DFT results

DFT (PBEsol) run on W2MoO9 in P4/mmm, No. 123 finished: formation energy = -2.14 eV/atom
PET-MAD-S 1.6 (machine-learned potential) run on Hf4TiC2N3 in R3m finished: formation energy = -1.63 eV/atom
MACE-MPA-0 (machine-learned potential) run on Ga3PNSb in Imm2 (remark: doubtful: it relaxed to a cell whose proportions differ from the given one's by over 8%) finished: formation energy = -0.12 eV/atom
r2SCAN+D3(BJ) run on Ga2SiO5 in Pnnm, No. 58 finished: mean electron effective mass = 0.36 m_e
MACE-MPA-0 (machine-learned potential) run on Ni2IrCuAl2 in P-4m2 finished: lowest optical phonon at the zone centre (negative if imaginary) = -52.34 cm⁻¹
DFT (r2SCAN) run on 1T-niobium ditelluride in P-3m1, No. 164 finished: density of states at the Fermi level = 0.616 states/eV per atom, mean Fermi velocity = 4.827 10⁵ m/s
DFT (PBEsol) run on Au2CoIn in P3m1, No. 156 finished: formation energy = 0.20 eV/atom
PET-MAD-S 1.6 (machine-learned potential) run on molybdenum ditelluride, freestanding sheet (remark: without LO-TO splitting) finished: highest zone-center phonon frequency = 289 cm-1
DFT (r2SCAN) run on boron nitride in F-43m, No. 216, -1.5% uniaxial strain along [111] finished: energy relative to the unstrained cell = 4.456 meV/atom, uniaxial stress, positive in tension = -15.72 GPa
HSE06@PBE run on MgCdZnSe3 in P3m1, No. 156 finished: calculated smallest direct gap = 1.785 eV
rev-vdW-DF2 run on WMoTe4 in P-6m2, No. 187 finished: volume = 25.4 Å³/atom
DFT (PBEsol) run on GaAlPSb in Pmm2, No. 25, -1% biaxial strain in the (010) plane finished: energy relative to the unstrained cell = 2.077 meV/atom, mean in-plane stress, positive in tension = -1.382 GPa
DFT (PBEsol) run on MgPbO2 in Amm2, No. 38, -1.5% biaxial strain in the (010) plane finished: calculated band gap = 0.55 eV
DFT (LDA) run on manganese sulfide in P63/mmc, No. 194, at 7.5 GPa finished: density of states within about 0.2 eV of the Fermi level = 0.389 states/eV per atom, mean Fermi velocity = 2.742 10⁵ m/s, largest spin moment on one atom = 2.614 μB; vs observed: MnS (α, Fm-3m) at ambient pressure: ordered moment 5 μB (for Mn, low temperature, neutron diffraction)
DFT (r2SCAN) run on CdCl2-type nickel chloride, -2% biaxial strain in the (0001) plane finished: largest spin moment on one atom = 1.590 μB; vs observed: unstrained NiCl2 (R-3m): ordered moment 2.11 μB (for Ni)
DFT (r2SCAN) run on silver gallium oxide in I-42d, No. 122 finished: formation energy = -1.35 eV/atom